First-principles data

Compound  Symmetry  System  Functional  Remark  Result  measured
cubic RuTi  Pm$\bar{3}$m  in the RuAl lattice  PW91  -  bulk modulus 295 GPa  -
Ga3N2As  P3m1  -  DFT-PBEsol  -  density of states within about 0.2 eV of the Fermi level 0.138 states/eV per atom; Drude plasma energy (mean over directions) 2.815 eV; Drude plasma energy (in the basal plane) 3.168 eV; Drude plasma energy (along c) 1.926 eV; resistivity times mean free path, ρλ (mean over directions) 40.67 10⁻¹⁶ Ω m²; resistivity times mean free path, ρλ (in the basal plane) 33.38 10⁻¹⁶ Ω m²  -
zincblende CdS  F$\bar{4}$3m  -  DFT-PBEsol  -  calculated smallest direct gap 1.008 eV  band gap = 2.42 eV (sphalerite, 298 K)
LiCu2Si  Fm-3m  -  PET-OMAD-S (machine-learned potential)  -  longitudinal speed of sound in a polycrystal 5.456 km/s; transverse speed of sound in a polycrystal 2.915 km/s; elastic Debye temperature 430.0 K  -
L12 LuAl$_3$  Pm$\bar{3}$m  -  DFT-PBEsol  -  volume 17.9 Å³ per atom  -
L11 PtCu  R$\bar{3}$m  ε_[0001] = +4.5%, uniaxial  DFT-r2SCAN  doubtful  density of states within about 0.2 eV of the Fermi level 0.380 states/eV per atom  -
monoclinic TaP$_2$  C2/m  -  PET-OMAD-S (machine-learned potential)  -  shear modulus (Hill average) 101.4 GPa; Young's modulus (Hill average) 251.5 GPa; Poisson's ratio (Hill average) 0.240; longitudinal speed of sound in a polycrystal 5.857 km/s; transverse speed of sound in a polycrystal 3.427 km/s; elastic Debye temperature 453.1 K  -
tetragonal ordered In$_{0.25}$Ga$_{0.75}$As  I$\bar{4}$2m  -  DFT-r2SCAN  -  volume 24.1 Å³ per atom  -
orthorhombic TaVAl$_6$  Cmmm  -  DFT-PBEsol  -  formation energy -0.30 eV per atom  -
tetragonal ordered ZnS$_{0.5}$Te$_{0.5}$  P$\bar{4}$m2  -  rev-vdW-DF2  -  calculated smallest direct gap 0.838 eV  -
fluorite-type PtGa2  Fm-3m  -  DFT-r2SCAN  -  phonon-limited resistivity at 300 K 10.9 μΩ cm  resistivity = 19.05 μΩ cm (single crystal, 293 K, four-probe)
cubic InW  Pm$\bar{3}$m  -  PW91  -  density of states within about 0.4 eV of the Fermi level 0.955 states/eV per atom; energy of mixing from W and In in the Im-3m structure 946.0 meV/atom  -
diamond (C)  -  (001) in-plane biaxial strain of +1.6%, no out-of-plane cell relaxation  PBE0  -  calculated band gap 5.59 eV  unstrained C (diamond, Fd-3m): band gap = 5.47 eV (300 K)
cubic NbC  -  external pressure of 5 GPa  DFT-PBE  -  volume 11.3 Å³ per atom  NbC (Fm-3m) at ambient pressure: volume = 11.16 Å³/atom (diffraction)
fluorite-type SrCl$_2$  Fm$\bar{3}$m  external pressure of 4.5 GPa  GW (G0W0@LDA)  doubtful: the step to a band edge, which was taken from another method's bands, may not hold here  calculated band gap 7.99 eV  SrCl2 (Fm-3m) at ambient pressure: band gap = 7.5 eV (Cl K and L2)
cubic NbW$_7$  Im$\bar{3}$m  -  rVV10  -  volume 16.6 Å³ per atom  -